DFT results

According to HSE06, TiIrCoGe (space group I-4m2, tetragonal) has a lowest zone-centre optic mode frequency (negative when imaginary) of 129.6 1/cm.

Experiment gives unstrained GeO2 (hexagonal, quartz type, P3121) a band gap of 6.6 eV. At the DD-RSH-CAM level, quartz-type germanium oxide (+3% biaxial strain in the (0001) plane, other dimensions held) shows a computed band gap of 7.94 eV.

At the r2SCAN level, In3Al2As3P2 (space group R3m, rhombohedral) shows a formation enthalpy of -0.47 eV per atom.

At the PBEsol level, NbPdAl (space group P63/mmc, hexagonal) shows a formation enthalpy of -0.51 eV per atom.

According to PBEsol, LaPt2Mg2 (space group P4/mmm, tetragonal) has a lowest zone-centre optic mode frequency (negative when imaginary) of 63.06 1/cm, a phonon resistivity ρ_ph perpendicular to c at room temperature of 16.02 uOhm cm, a ρ_ph(300 K) along c of 24.31 uOhm cm, an electron-phonon coupling constant λ of 0.349 and an electron mean free path at room temperature of 8.492 nm.

At the r2SCAN level, AuAlSnS4 (space group I-4, tetragonal) shows a formation enthalpy of -0.62 eV per atom.

According to PBEsol, SnGe4Se6 (space group C2/m) has an isotropic aggregate V_P of 3.683 km s⁻¹, a transverse elastic wave velocity in the polycrystal of 2.107 km s⁻¹ and a Debye temperature (elastic) of 245.3 K.

According to LDA, In3GaS3Se3 (space group R3, rhombohedral) (-2% biaxial strain in the (0001) plane) has a strain energy E_s of 8.755 meV/atom and a mean in-plane stress (negative in compression) of -3.167 GPa.

According to WC, Y2AgAuTe (space group P-6m2, hexagonal) (at 1.5 GPa) has a cell volume per atom of 25.2 Å^3/atom.

Experiment gives CsPbCO3F (P-6m2) a = 5.393, c = 5.116 Å (single crystal, 213 K, single-crystal X-ray diffraction). At the r2SCAN level, CsPbCO3F (space group P-6m2, hexagonal) shows an a of 5.415 Å, a c lattice constant of 4.983 Å, a crystallographic density D_x of 5.500 g cm⁻³ and an average distance from each atom to its closest neighbor of 1.891 Å.

At the HSE06 level, TiIrPtNi (space group Pmmm, orthorhombic) shows an electronic density of states near the Fermi level (within about 0.2 eV) of 0.546 states/eV per atom, a ⟨v_F⟩ of 3.789 10⁵ m/s, a Hill shear modulus of 136.5 GPa, an aggregate Young's modulus Y (VRH) of 350.0 GPa, an isotropic Poisson ratio (VRH) of 0.282 and an isotropic aggregate V_P of 5.444 km s⁻¹.

At the r2SCAN-L level, Mg2Sb2O7 (space group C2/m, monoclinic) shows a formation enthalpy of -1.93 eV per atom.

According to WC, ZnBiS2Cl (space group C2/m, monoclinic) has a cell volume per atom of 21.2 Å^3/atom.

At the PBEsol+DMFT level, CrIn2SbO8 (space group Cmmm) shows a largest local d moment surviving at long times in the paramagnet of 1.128 Bohr magnetons and a maximum short-time (τ = 0) d-shell moment of 1.867 Bohr magnetons.

At the HSE12 level, W3Zn2CdIn6 (space group Fmmm) shows an electronic density of states near the Fermi level (within about 0.4 eV) of 0.079 states/eV per atom.

According to rev-vdW-DF2, Ti2CAs (space group P63/mmc, hexagonal) has a computed band gap of 0.00 eV.